Computed values

At the PBE level, Ru2GeSi [P4/mmm] (at 8 GPa) shows a lattice parameter along the a axis of 2.951 angstrom, a lattice parameter c of 5.932 angstrom, a crystal density of 9.733 g/cc and an average nearest-neighbor distance of 2.545 angstrom.

According to PBEsol, trigonal AlHf2N3Ti2 [P-3m1, No. 164] has a lattice parameter along the a axis of 3.073 angstrom, a lattice parameter c of 23.98 angstrom, a crystal density of 8.832 g/cc, an average nearest-neighbor distance of 2.238 angstrom, a shortest N–neighbor distance in the first coordination shell of 2.080 angstrom and a d_max from N to its first coordination shell of 2.244 angstrom.

At the LDA level, rhombohedral AgHf2IrSn2 [R3m, No. 160] (under uniaxial strain of -1.6% in the [1-100] direction) shows a lattice parameter along the a axis of 4.406 angstrom, a lattice parameter c of 21.84 angstrom, a crystal density of 12.01 g/cc, an average nearest-neighbor distance of 2.666 angstrom, a shortest Sn–neighbor distance in the first coordination shell of 2.674 angstrom and a d_max from Sn to its first coordination shell of 3.123 angstrom.

According to PBE, monoclinic Hf2In2O7 [C2/m, No. 12] (under 5 GPa pressure) has a lattice parameter along the a axis of 6.826 angstrom, a b of 8.781 angstrom, a lattice parameter c of 5.450 angstrom, a crystal density of 7.184 g/cc, an average nearest-neighbor distance of 1.986 angstrom and a mean distance d_avg of the 4 nearest atoms from the Hf site of 1.966 angstrom.

As measured, unstrained TlAlF4 (I4/mcm) has a = 5.142, c = 12.807 Å (diffraction). As measured, unstrained TlAlF4 (phase not stated) has a density of 6.1 g/cm³. According to PBEsol, tetragonal thallium tetrafluoroaluminate (TlAlF4) [I4/mcm, No. 140] (ε_biax = +1.5% in the (110) plane) has a lattice parameter along the a axis of 5.128 angstrom, a lattice parameter c of 12.91 angstrom, a crystal density of 6.012 g/cc, an average nearest-neighbor distance of 1.994 angstrom, a shortest F–neighbor distance in the first coordination shell of 1.792 angstrom and a d_max from F to its first coordination shell of 1.853 angstrom.

According to rev-vdW-DF2, rhombohedral Cl6PbTi [R3, No. 146] (ε_biax = +2% in the (0001) plane) has a lattice parameter along the a axis of 6.933 angstrom, a crystal density of 3.433 g/cc, an average nearest-neighbor distance of 2.420 angstrom, a shortest Cl–neighbor distance in the first coordination shell of 2.334 angstrom and a d_max from Cl to its first coordination shell of 2.392 angstrom.

At the PBE level, orthorhombic Ho3Mn2Si3 [Cmcm, No. 63] shows a lattice parameter along the a axis of 4.131 angstrom, a b of 10.69 angstrom and a lattice parameter c of 13.72 angstrom.

According to LDA, CdZn5S3Se3 [Cm] (+1.5% biaxial strain in the (100) plane) has a lattice parameter along the a axis of 19.15 angstrom, a b of 3.939 angstrom, a lattice parameter c of 6.857 angstrom, a crystal density of 4.995 g/cc, an average nearest-neighbor distance of 2.366 angstrom and a shortest Se–neighbor distance in the first coordination shell of 2.391 angstrom.

At the PBE level, Li2Fe3TeO8 [P63mc] (at 4.5 GPa) shows a lattice parameter along the a axis of 5.838 angstrom, a lattice parameter c of 9.829 angstrom, a crystal density of 5.004 g/cc, an average nearest-neighbor distance of 1.928 angstrom, a shortest O–neighbor distance in the first coordination shell of 1.826 angstrom and a d_max from O to its first coordination shell of 2.079 angstrom.

According to PBE, hexagonal AlGaIn2S6 [P-6m2, No. 187] has a lattice parameter along the a axis of 3.997 angstrom, a lattice parameter c of 15.50 angstrom, a crystal density of 4.016 g/cc, an average nearest-neighbor distance of 2.461 angstrom, a shortest In–neighbor distance in the first coordination shell of 2.681 angstrom and a d_max from In to its first coordination shell of 2.688 angstrom.

At the PBEsol level, monoclinic AlGaInN3 [Cc, No. 9] shows a lattice parameter along the a axis of 9.831 angstrom, a b of 5.660 angstrom, a lattice parameter c of 5.274 angstrom, a crystal density of 5.738 g/cc, an average nearest-neighbor distance of 1.944 angstrom and a β angle of the conventional unit cell of 90.10 deg.

As measured, InP (F-43m) at ambient pressure has a density of 4.79 g/cm³ (300 K). As measured, InP (P63mc) has a = 4.142, c = 6.801 Å (nanostructure, X-ray diffraction). At the PBE level, wurtzite InP [P63mc] (at 3 GPa) shows a lattice parameter along the a axis of 4.137 angstrom, a lattice parameter c of 6.795 angstrom, a crystal density of 4.806 g/cc, an average nearest-neighbor distance of 2.537 angstrom and a mean distance d_avg of the 4 nearest atoms from the P site of 2.539 angstrom.

According to PBE, tetragonal Cu3Li [I4/mmm, No. 139] has a lattice parameter along the a axis of 3.649 angstrom, a lattice parameter c of 7.346 angstrom, a crystal density of 6.708 g/cc and an average nearest-neighbor distance of 2.580 angstrom.

According to r²SCAN, La4LuSc3O12 [P-1] has a lattice parameter along the a axis of 5.716 angstrom, a b of 5.866 angstrom, a lattice parameter c of 8.183 angstrom, a crystal density of 6.400 g/cc, an average nearest-neighbor distance of 2.167 angstrom and a shortest Sc–neighbor distance in the first coordination shell of 2.095 angstrom.

At the LDA level, tetragonal BaHf2O6Pb [P4/mmm, No. 123] shows a lattice parameter along the a axis of 4.102 angstrom, a lattice parameter c of 8.199 angstrom, a crystal density of 9.599 g/cc and an average nearest-neighbor distance of 2.215 angstrom.

At the PBE level, tetragonal BiO6Sr2Ta [I4/m, No. 87] shows a lattice parameter along the a axis of 5.933 angstrom, a lattice parameter c of 8.635 angstrom, a crystal density of 7.223 g/cc and an average nearest-neighbor distance of 2.162 angstrom.

According to PBE, trigonal AlGaP2 [P3m1, No. 156] (ε_biax = -2.4% in the (11-20) plane) has a lattice parameter along the a axis of 3.830 angstrom, a lattice parameter c of 6.236 angstrom, a crystal density of 3.262 g/cc, an average nearest-neighbor distance of 2.348 angstrom, a shortest Al–neighbor distance in the first coordination shell of 2.345 angstrom and a d_max from Al to its first coordination shell of 2.363 angstrom.

At the r²SCAN level, orthorhombic O9Pb3Ti2Zr [Pmm2, No. 25] shows a lattice parameter along the a axis of 3.979 angstrom, a b of 11.83 angstrom, a crystal density of 7.777 g/cc, an average nearest-neighbor distance of 2.024 angstrom and a d_max from O to its first coordination shell of 2.124 angstrom.

At the PBEsol level, rhombohedral CdSe5Zn4 [R3m, No. 160] (ε_biax = -1% in the (0001) plane) shows a lattice parameter along the a axis of 4.001 angstrom, a lattice parameter c of 50.20 angstrom, a crystal density of 5.503 g/cc, an average nearest-neighbor distance of 2.451 angstrom, a shortest Se–neighbor distance in the first coordination shell of 2.429 angstrom and a d_max from Se to its first coordination shell of 2.616 angstrom.

According to PBE, In3GaP2As2 [Cm] (+1% biaxial strain in the (001) plane) has a lattice parameter along the a axis of 14.16 angstrom, a b of 4.252 angstrom, a lattice parameter c of 7.249 angstrom, a crystal density of 4.845 g/cc, an average nearest-neighbor distance of 2.543 angstrom and a shortest Ga–neighbor distance in the first coordination shell of 2.442 angstrom.

At the PBE+D3(BJ) level, TiMo2NbS8 [P3m1] shows a lattice parameter along the a axis of 3.221 angstrom, a lattice parameter c of 23.80 angstrom, a crystal density of 4.575 g/cc, an average nearest-neighbor distance of 2.419 angstrom, a shortest Ti–neighbor distance in the first coordination shell of 2.399 angstrom and a d_max from Ti to its first coordination shell of 2.408 angstrom.

According to PBE, InGaPAs [R3m] (+0.75% biaxial strain in the (0001) plane) has a lattice parameter along the a axis of 4.172 angstrom, a lattice parameter c of 20.20 angstrom, a crystal density of 4.750 g/cc, an average nearest-neighbor distance of 2.467 angstrom, a shortest P–neighbor distance in the first coordination shell of 2.384 angstrom and a d_max from P to its first coordination shell of 2.566 angstrom.

At the r²SCAN level, monoclinic NiRuSi2 [P2_1, No. 4] shows a lattice parameter along the a axis of 4.563 angstrom, a b of 4.613 angstrom, a lattice parameter c of 4.568 angstrom, a crystal density of 7.460 g/cc, an average nearest-neighbor distance of 2.364 angstrom and a β angle of the conventional unit cell of 90.07 deg.

At the PBEsol level, tetragonal ScVZn2 [P4/mmm, No. 123] shows a lattice parameter along the a axis of 3.227 angstrom, a lattice parameter c of 6.035 angstrom, a crystal density of 5.990 g/cc, an average nearest-neighbor distance of 2.690 angstrom, a shortest V–neighbor distance in the first coordination shell of 2.640 angstrom and a d_max from V to its first coordination shell of 2.640 angstrom.

According to PBE+D3(BJ), monoclinic SiTe6Ti2 [C2/m, No. 12] (ε_biax = +1% in the (001) plane) has a lattice parameter along the a axis of 20.34 angstrom, a b of 3.664 angstrom, a lattice parameter c of 6.259 angstrom, a crystal density of 6.335 g/cc, an average nearest-neighbor distance of 2.730 angstrom and a shortest Ti–neighbor distance in the first coordination shell of 2.737 angstrom.

At the PBEsol level, monoclinic CNbTa [P2/m, No. 10] (ε_biax = -1% in the (001) plane) shows a lattice parameter along the a axis of 4.883 angstrom, a b of 3.071 angstrom, a lattice parameter c of 5.412 angstrom, a crystal density of 11.70 g/cc, an average nearest-neighbor distance of 2.168 angstrom and a shortest C–neighbor distance in the first coordination shell of 2.167 angstrom.

At the PBE level, Ta3Mo3C4 [P3m1] (+1.6% biaxial strain in the (0001) plane) shows a lattice parameter along the a axis of 3.167 angstrom, a lattice parameter c of 29.06 angstrom, a crystal density of 11.57 g/cc, an average nearest-neighbor distance of 2.174 angstrom, a shortest C–neighbor distance in the first coordination shell of 2.075 angstrom and a d_max from C to its first coordination shell of 2.267 angstrom.

When LaS (Fm-3m) is measured, a = 5.788 Å (diffraction) and the density is 5.75 g/cm³ (cubic). At the PBE level, rocksalt lanthanum monosulfide [Fm-3m, No. 225] shows a lattice parameter along the a axis of 5.878 angstrom, a crystal density of 5.592 g/cc, an average nearest-neighbor distance of 2.939 angstrom, a shortest La–neighbor distance in the first coordination shell of 2.939 angstrom and a d_max from La to its first coordination shell of 2.939 angstrom.

At the PBEsol level, In5BN4P2 [P3m1] (+1% biaxial strain in the (0001) plane) shows a lattice parameter along the a axis of 3.581 angstrom, a lattice parameter c of 17.94 angstrom, a crystal density of 5.856 g/cc, an average nearest-neighbor distance of 2.081 angstrom, a shortest N–neighbor distance in the first coordination shell of 1.541 angstrom and a d_max from N to its first coordination shell of 2.196 angstrom.

Experimentally, unstrained Co4Hf4Si7 (Co4Zr4Ge7 type, I4/mmm) has a = 12.73, c = 5.02 Å. At the PBE level, Co4Hf4Si7 [I4/mmm] (-1% biaxial strain in the (001) plane) shows a lattice parameter along the a axis of 12.73 angstrom, a lattice parameter c of 5.069 angstrom, a crystal density of 9.274 g/cc, an average nearest-neighbor distance of 2.453 angstrom, a shortest Si–neighbor distance in the first coordination shell of 2.342 angstrom and a d_max from Si to its first coordination shell of 2.795 angstrom.

At the PBE level, monoclinic Ge2PdRu [P2_1, No. 4] (ε_biax = -1.2% in the (001) plane) shows a lattice parameter along the a axis of 4.832 angstrom, a b of 4.884 angstrom, a lattice parameter c of 5.103 angstrom, a crystal density of 9.731 g/cc, an average nearest-neighbor distance of 2.496 angstrom and a shortest Pd–neighbor distance in the first coordination shell of 2.513 angstrom.

At the PBEsol level, trigonal C2Ge2HfSi3 [P3m1, No. 156] (under 15 GPa pressure) shows a lattice parameter along the a axis of 2.986 angstrom, a lattice parameter c of 13.76 angstrom, a crystal density of 6.750 g/cc, an average nearest-neighbor distance of 2.070 angstrom and a mean distance d_avg of the 10 nearest atoms from the Hf site of 2.871 angstrom.